Simulation summary

Formula & Space group & System & Functional & Remark & Volume [A^3/atom] & lab value \\
\hline
Au6GaAlF12 & R-3m & - & GGA-PBEsol & - & 13.9 & - \\
trigonal SnSi$_3$O$_8$ & P3m1, #156 & - & GGA-PBEsol & - & 19.5 & - \\
orthorhombic lanthanum scandate & - & biaxial ε$_∥$ = +2%, (001) plane & PET-OMat-S (machine-learned potential) & - & 13.9 & unstrained LaScO3 (Pnma): volume = 13.31 Å³/atom (diffraction) \\
orthorhombic HfZrCrN$_3$ & Imm2, #44 & - & GGA-PBEsol & doubtful & 10.7 & - \\
tetragonal Cu$_8$O$_3$S & P$\bar{4}$2m, #111 & +1% uniaxial deformation along [110] & GGA-PBEsol & - & 14.0 & - \\
hexagonal gadolinia & - & -3% uniaxial deformation along [11$\bar{2}$0] & rigid-ion Morse (force field) & - & 15.1 & unstrained Gd2O3 (Ia-3): volume = 15.80 Å³/atom (293 K, diffraction) \\
tetragonal InLiO & P4/mmm, #123 & - & SevenNet-l3i5 (machine-learned potential) & - & 13.5 & - \\
rutile TiO2 & P42/mnm & +3.6% biaxial strain in the (001) plane & Buckingham (force field) & - & 10.6 & unstrained TiO2 (P42/mnm): volume = 10.39 Å³/atom (300 K, diffraction) \\
monoclinic Pb$_4$S$_2$SeTe & Pm, #6 & biaxial ε$_∥$ = +0.75%, (100) plane & r2SCAN+rVV10 & - & 29.4 & - \\
Hf2ZrTiO8 & I-42m & -0.8% uniaxial strain along [100] & PET-OMAD-S (machine-learned potential) & - & 10.7 & - \\
tetragonal MgZnTe$_2$ & P$\bar{4}$m2, #115 & - & r²SCAN & - & 31.1 & - \\
trigonal Zn$_6$S$_3$SeTe$_2$ & P3m1, #156 & - & Stillinger-Weber (force field) & - & 23.4 & - \\
cubic perovskite BZO & - & - & r²SCAN & - & 14.9 & volume = 14.73 Å³/atom (diffraction) \\
antifluorite K2O & Fm-3m & +0.8% uniaxial strain along [111] & LDA & - & 19.8 & unstrained K2O (Fm-3m): volume = 22.22 Å³/atom (diffraction) \\
hexagonal silicon carbide & P$\bar{6}$m2, #187 & - & GGA-PBE & - & 9.1 & SiC (R3m): volume = 10.36 Å³/atom (diffraction) \\
GaSn & P63/mmc & - & GGA-PBE & - & 25.0 & - \\
rhombohedral MnSbO$_3$ & R3m, #160 & biaxial ε$_∥$ = -2%, (0001) plane & MACE-MPA-0 (machine-learned potential) & - & 12.9 & - \\
monoclinic PtNi$_4$CuAl$_6$ & Pm, #6 & +1.5% uniaxial deformation along [010] & GGA-PBEsol & - & 12.4 & - \\
orthorhombic Cu$_6$AlSi & Pmm2, #25 & - & GGA-PBEsol & - & 11.7 & - \\
hexagonal CdIn$_2$HfO$_6$ & P$\bar{6}$m2, #187 & - & r²SCAN & - & 13.8 & - \\
monoclinic MgCd$_4$ZnTe$_6$ & Cm, #8 & biaxial ε$_∥$ = +1%, (001) plane & PET-MAD-S 1.6+D3(BJ) (machine-learned potential) & - & 33.4 & - \\
tetragonal RbAgO & I4/mmm, #139 & - & GGA-PBEsol & - & 23.8 & volume = 23.74 Å³/atom (diffraction) \\
rhombohedral rubidium germanium iodide & - & biaxial ε$_∥$ = -3%, (10$\bar{1}$0) plane & PET-MAD-S 1.6 (machine-learned potential) & - & 42.2 & unstrained RbGeI3 (Pm-3m): volume = 43.07 Å³/atom (diffraction) \\
Ge2SbGaTe5 & P3m1 & +1% biaxial strain in the (0001) plane & PBE+rVV10L & - & 28.6 & - \\
ScGaN2 & P3m1 & +1% biaxial strain in the (11-20) plane & BLYP & - & 13.9 & - \\
tetragonal SnSiO$_4$ & I$\bar{4}$, #82 & biaxial ε$_∥$ = +0.5%, (110) plane & GGA-PBEsol & - & 18.0 & - \\
AlSiGeTaO8 & I-4m2 & -0.5% biaxial strain in the (001) plane & r²SCAN & - & 10.0 & - \\
rhombohedral Zn$_2$SeTe & R3m, #160 & biaxial ε$_∥$ = +1%, (0001) plane & Stillinger-Weber (force field) & - & 25.9 & - \\
CuAu-ordered silver indium diselenide & P$\bar{4}$m2, #115 & biaxial ε$_∥$ = +3%, (110) plane & MACE-MPA-0+D3(BJ) (machine-learned potential) & - & 27.9 & unstrained AgInSe2 (I-42d): volume = 27.27 Å³/atom (diffraction) \\
rhombohedral GaAlSb$_2$ & R3m, #160 & - & MACE-MPA-0 (machine-learned potential) & - & 29.9 & - \\
tetragonal ZnZrO$_2$Br$_2$ & P4mm, #99 & - & PBE+D3(BJ) & - & 17.9 & - \\
monoclinic HZO & P2$_1$/m, #11 & biaxial ε$_∥$ = +0.8%, (001) plane & PET-OMat-S+D3(BJ) (machine-learned potential) & - & 11.3 & - \\